Crystal & Symmetry & measured & Functional & Modulus of rigidity [GPa] & Modulus of elasticity in tension [GPa] \\
\hline
titanium vanadium carbide (TiV$_{2}$C$_{3}$) & C2/m & - & r²SCAN & 220 & 531 \\
Ni-Zn-Ga compound Ni$_{9}$ZnGa$_{8}$ & P-31m & - & r²SCAN & 55 & 149 \\
RhAgHgSn & F-43m & - & r2SCAN+rVV10 & 17 & 48 \\
Ca-Ni-Al compound CaNi$_{4}$Al & Cmmm & - & GGA-PBEsol & 67 & 173 \\
LiTl2In3F12 & P21/c & - & r2SCAN+rVV10 & 21 & 52 \\
Zr$_{3}$Ti$_{3}$BBi$_{2}$ & P-62m & - & r²SCAN & 74 & 184 \\
WMoB2 & I41md & - & LDA & 223 & 555 \\
Ba2YCu3O7 & Pmmm & shear modulus = 38.9 GPa (207 K, bulk YBCO with microcracks), Young's modulus = 182 GPa (orthorhombic, 300 K, self-flux grown, AFM force spectroscopy) & r²SCAN & 65 & 167 \\
Th-Pt compound ThPt$_{3}$ & P6$_{3}$/mmc & - & r²SCAN & 58 & 158 \\
TlY$_{2}$Sc$_{6}$Se$_{3}$S$_{9}$ & P-3m1 & - & r²SCAN & 18 & 44 \\
Hf-Cu-Al compound HfCu$_{6}$Al$_{6}$ & Immm & - & r²SCAN & 87 & 215 \\
Ti-Al-Sn compound TiAlSn & P4/nmm & - & r²SCAN & 54 & 134 \\
gallium aluminum oxide (GaAl$_{5}$O$_{9}$) & C2/m & - & r²SCAN & 107 & 272 \\
Zr2Hg3 & I4/mmm & - & GGA-PBEsol & 35 & 95 \\
m-lanthanum niobate & - & - & r²SCAN & 39 & 104 \\
Ga2HfSe4 & R3m & - & r²SCAN & 16 & 40 \\
zinc gallium zirconium nitride (Zn$_{16}$GaZr$_{18}$N$_{36}$) & P3m1 & - & r²SCAN & 83 & 217 \\
Nb$_{4}$Te$_{3}$Br$_{5}$ & P1 & - & r2SCAN+D4 & 15 & 39 \\
Rb3SrIO6 & R-3c & - & r²SCAN & 22 & 56 \\
Ta$_{2}$Mo$_{16}$H$_{3}$Te$_{24}$ & P-1 & - & r²SCAN & 18 & 46 \\
epsilon-ferric oxide & - & Fe2O3 (R-3c): shear modulus = 91 GPa, Young's modulus = 228 GPa (298 K) & r2SCAN+U & 66 & 176 \\
Fe-Ni-Pt compound FeNiPt & Pnma & - & r²SCAN & 82 & 218 \\
LaY$_{2}$Ni$_{2}$CuSi$_{5}$Se & Pmmn & - & r²SCAN & 59 & 148 \\
T2-MgAl$_{2}$C$_{2}$ & - & - & GGA-PBEsol & 95 & 231 \\